DFT results

Calculations on tetragonal TiIr4Al3 in I4/mmm, no. 139 with HSE06 (remark: doubtful: it relaxed to a cell whose proportions differ from the given one's by over 8%) yield a D(E) averaged from about 0.2 eV below to about 0.2 eV above EF of 0.496 states/eV per atom. With HSE06, we obtain for rhombohedral TiMo6 in R-3m, no. 166 a D(E) averaged from about 0.2 eV below to about 0.2 eV above EF of 0.408 states/eV per atom. With LDA+SOC, we obtain for cubic Fe3Si in Fm-3m, no. 225 a D(E) averaged from about 0.2 eV below to about 0.2 eV above EF of 0.972 states/eV per atom, a largest local spin magnetic moment μ_spin of 2.426 μ_B and a max. abs. orbital moment on a single atom of 0.050 μ_B. Experimentally, it has an ordered moment of 1.35 μB (DO3 ordered, for Fe, polarized neutron diffraction). Calculations on Tl2AsBi in I-42d with r²SCAN+SOC yield a D(E) averaged from about 0.2 eV below to about 0.2 eV above EF of 0.137 states/eV per atom. With PBEsol+SOC, we obtain for CsZn4BiAs2 in P4/mmm (+2% uniaxial strain along [001]) a D(E) averaged from about 0.2 eV below to about 0.2 eV above EF of 0.136 states/eV per atom. With AM05, we obtain for orthorhombic Ca3Pd2 in Immm, no. 71 a D(E) averaged from about 0.2 eV below to about 0.2 eV above EF of 0.463 states/eV per atom. With optB86b-vdW, we obtain for orthorhombic In2Ga2N3As in Pmm2, no. 25 a D(E) averaged from about 0.2 eV below to about 0.2 eV above EF of 0.109 states/eV per atom. Calculations on Ba2N2I in C2/c with BEEF-vdW yield a D(E) averaged from about 0.2 eV below to about 0.2 eV above EF of 0.481 states/eV per atom.